DFT results

When NiCoO$_2$F in P$\bar{1}$ is calculated with HSE06, the calculated direct gap E$_g$^dir is 3.74 eV. We ran PBE on RbPt2Se3 in R-3m and found that its calculated direct gap E$_g$^dir is 0.85 eV. We ran r2SCAN on Zn(OH)Cl in P2$_1$ and found that its calculated direct gap E$_g$^dir is 4.08 eV. When sodium hexafluorotantalate in I4/m is calculated with r2SCAN0, the calculated direct gap E$_g$^dir is 10.06 eV, the crystallographic density D$_x$ is 3.72 g cm⁻³ and the E$_{hull}$ (compound itself excluded from the hull) is -72 meV atom⁻¹. We ran r2SCAN on cobalt metastannate in R3c and found that its calculated direct gap E$_g$^dir is 0.58 eV. Experiment gives Rb2SnCl6 (Fm-3m) an optical gap of 4.42 eV (powder, diffuse reflectance). We ran HSEsol on vacancy-ordered double perovskite Rb2SnCl6 in Fm-3m and found that its calculated direct gap E$_g$^dir is 3.97 eV, its crystallographic density D$_x$ is 3.23 g cm⁻³ and its E$_{hull}$ (compound itself excluded from the hull) is -132 meV atom⁻¹. When Rb3VSe4 in Pnma is calculated with r2SCAN+rVV10, the calculated direct gap E$_g$^dir is 1.54 eV. We ran HSE06 on Sr$_2$Y$_2$As$_3$Cl in R$\bar{3}$m and found that its calculated direct gap E$_g$^dir is 1.50 eV. When Na$_2$CuAlP$_2$ in Ibam is calculated with HSE06, the calculated direct gap E$_g$^dir is 2.18 eV. We ran HSE06 on Ag$_2$BaS$_2$ in P$\bar{3}$m1 and found that its calculated direct gap E$_g$^dir is 1.97 eV. We ran HSE06 on AuTeBr$_7$ in P1 and found that its calculated direct gap E$_g$^dir is 2.01 eV. In the lab, SrPo (Fm-3m) shows a density of 6.3 g/cm³ (halite type). When strontium polonide in Fm$\bar{3}$m is calculated with HSEsol, the calculated direct gap E$_g$^dir is 2.37 eV, the crystallographic density D$_x$ is 6.34 g cm⁻³ and the E$_{hull}$ (compound itself excluded from the hull) is -370 meV atom⁻¹. We ran HSE06 on KNa$_2$Cu$_3$Te$_3$ in P6$_3$/mmc and found that its calculated direct gap E$_g$^dir is 1.72 eV. When Lu2ZnO4 in Fd-3m is calculated with HSE06, the calculated direct gap E$_g$^dir is 4.15 eV and the crystallographic density D$_x$ is 8.38 g cm⁻³. When La$_2$PtO$_2$ in P$\bar{3}$m1 is calculated with HSE06, the calculated direct gap E$_g$^dir is 2.02 eV, the crystallographic density D$_x$ is 8.33 g cm⁻³ and the E$_{hull}$ (compound itself excluded from the hull) is 107 meV atom⁻¹. When VBO$_4$ in I$\bar{4}$ is calculated with HSE06, the calculated direct gap E$_g$^dir is 4.55 eV.